Relaxed structures from a DFT study of interstitial Au in CdTe (F-43m)

They can include metastable forms and reference structures, such as a clean host or a free molecule. Learned potentials proposed many of the starting structures, and made any amorphous part.

A periodic cell (AuCd27Te27, charge -1), relaxed in DD-RSH-CAM:
55
Lattice="9.7754 0 -9.7754 0 9.7754 -9.7754 9.7754 9.7754 0" pbc="T T T"
Te 14.685 14.711 -18.085
Te 11.42 11.417 -17.926
Te 17.944 17.95 -17.938
Cd 13.033 9.78 -16.285
Cd 13.111 16.277 -16.266
Cd 16.155 13.223 -16.15
Te 18.092 14.695 -14.686
Te 14.682 18.086 -14.687
Te 11.401 8.177 -14.639
Te 14.618 11.307 -14.601
Te 8.159 11.418 -14.649
Te 11.296 14.635 -14.618
Au 14.461 14.651 -14.498
Cd 16.239 16.233 -13.126
Cd 13.029 6.539 -13.025
Cd 9.71 9.742 -13.004
Cd 16.299 9.769 -13.019
Cd 12.93 12.944 -12.911
Te 11.393 4.914 -11.391
Te 8.059 8.099 -11.415
Te 14.641 8.174 -11.396
Te 4.897 11.408 -11.393
Te 17.934 11.413 -11.412
Te 8.154 14.655 -11.403
Te 11.419 17.923 -11.415
Te 11.296 11.335 -11.303
Te 14.618 14.622 -11.274
Cd 9.762 6.569 -9.778
Cd 6.536 3.257 -9.749
Cd 3.253 6.538 -9.738
Cd 6.546 9.812 -9.748
Cd 13.006 9.751 -9.715
Cd 9.697 13.03 -9.689
Te 14.648 11.413 -8.153
Te 8.153 4.902 -8.149
Te 11.388 8.118 -8.083
Te 4.888 8.165 -8.142
Te 11.404 14.657 -8.149
Te 8.037 11.47 -8.043
Cd 6.55 0.075 -6.543
Cd 3.26 3.278 -6.507
Cd 9.766 3.268 -6.526
Cd 6.521 6.542 -6.52
Cd 0.064 6.574 -6.546
Cd 9.742 9.824 -6.537
Te 4.887 4.904 -4.883
Te 8.145 8.16 -4.887
Te 11.4 11.407 -4.896
Cd 3.261 0.051 -3.255
Cd 0.037 3.272 -3.254
Cd 6.512 3.274 -3.253
Cd 9.746 6.537 -3.25
Cd 6.558 6.574 -0.061
Cd 0.031 0.024 -0.018
Cd 3.261 3.279 -0.026
